Simulation summary

Task: estimate the DFT (PBE) result for Mg2TiGeO6 [R3].
Answer: cell volume per atom 10.3 Å^3/atom

Task: estimate the rev-vdW-DF2 result for 1T-zirconium diselenide.
Answer: cell volume per atom 25.1 Å^3/atom

Task: estimate the GW (G0W0@PBE) result for trigonal ordered CdS₀.₅Se₀.₅ [P3m1, #156].
Answer: computed band gap Eg 1.36 eV

Q: What does hybrid DFT (HSE06) give for PbCdSeTe [R3m]?
A: The computed minimum direct energy gap is 1.341 eV.

Task: estimate the DFT (PBEsol) result for a sheet of Ta2PdSe6 (+1.6% uniaxial strain in its plane, at right angles to a shortest lattice vector).
Answer: work function 5.14 eV

In the lab, Mg2SiO4 (Fd-3m) shows a volume of 9.36 Å³/atom (diffraction).
Q: What does PET-OMAD-S (machine-learned potential) give for cubic magnesium orthosilicate [Fd-3m, #227]?
A: The cell volume per atom is 9.4 Å^3/atom.

Q: What does rSCAN give for hexagonal Ga₆BSi₂ [P-62m, #189] (remark: doubtful)?
A: The D(E) averaged from about 0.2 eV below to about 0.2 eV above EF is 0.336 states/eV per atom.

Q: What does DFT (LDA) give for rhombohedral ordered In₀.₅Ga₀.₅O [R3m, #160]?
A: The D(E) averaged from about 0.2 eV below to about 0.2 eV above EF is 0.119 states/eV per atom.

Q: What does DFT (r2SCAN) give for trigonal ZrVMoN₃ [P3m1, #156] (at 4.5 gigapascals)?
A: The D(E) averaged from about 0.2 eV below to about 0.2 eV above EF is 0.565 states/eV per atom.

Q: What does DFT (LDA) give for monoclinic ordered ZnSe₀.₇₅Te₀.₂₅ [Cm, #8]?
A: The formation energy from the elements is -0.60 eV/atom.

Task: estimate the DFT (r2SCAN) result for B2AsSb [P3m1].
Answer: cell volume per atom 15.9 Å^3/atom

Task: estimate the DFT (r2SCAN) result for trigonal NbMoN₂ [P-3m1, #164] (uniaxial strain ∥ [0001]: -4.5%).
Answer: D(E) averaged from about 0.2 eV below to about 0.2 eV above EF 0.387 states/eV per atom, mean magnitude of the group velocity on the Fermi surface 6.007 10⁵ m/s, E_strain 48.42 meV atom⁻¹ and uniaxial stress σ (positive in tension) -32.79 GPa

Task: estimate the DFT (PBEsol) result for AsNbO4 [Cmmm] (remark: without LO-TO splitting).
Answer: highest Γ-point phonon frequency 688 cm⁻¹

Q: What does CHGNet 0.3.0 (machine-learned potential) give for high quartz (silicon dioxide) (uniaxial strain ∥ [0001]: +1%)?
A: The E_strain is 0.352 meV atom⁻¹ and the uniaxial stress σ (positive in tension) is 0.825 GPa.

Task: estimate the DFT (PBEsol) result for tetragonal Ba₂ZrPbO₆ [P4/mmm, #123].
Answer: ρ_calc 7.375 g/cm3, average nearest-neighbor distance 2.269 Å, length of lattice vector a 4.231 Å, unit-cell parameter c 8.416 Å and average nearest-neighbor distance at the 6-coordinate Zr site 2.095 Å

Q: What does DFT (PBE) give for cubic Na₂YAuCl₆ [Fm-3m, #225]?
A: The ρ_calc is 3.005 g/cm3, the average nearest-neighbor distance is 2.854 Å, the length of lattice vector a is 10.64 Å and the average nearest-neighbor distance at the 12-coordinate Na site is 3.761 Å.